Computed values

Compound & Symmetry & experiment & Method & Mean atomic volume [Å³ per atom] \\
\hline
CsCl-type CaPd & - & - & DFT (PBE) & 22.1 \\
MgTiTe$_{2}$ & P$\bar{3}$m1, no. 164 & - & r2SCAN meta-GGA & 25.4 \\
sodium tetrahydroaluminate (NaAlH$_{4}$) & P$\bar{1}$, no. 2 & NaAlH4 (I41/a): volume 11.92 Å³/atom (diffraction) & DFT (PBE) & 17.1 \\
TiBeC & I41md & - & r2SCAN meta-GGA & 8.6 \\
MgCrF6 & R-3 & volume 12.29 Å³/atom (diffraction) & DFT (PBE) & 13.3 \\
LaCoO2 & R-3m & - & r²SCAN+U & 18.3 \\
SmZn$_{3}$ & Cmcm, no. 63 & - & DFT (PBE) & 19.7 \\
TbCoSi$_{2}$ & Cmcm, no. 63 & volume 16.33 Å³/atom (diffraction) & DFT (PBE) & 16.2 \\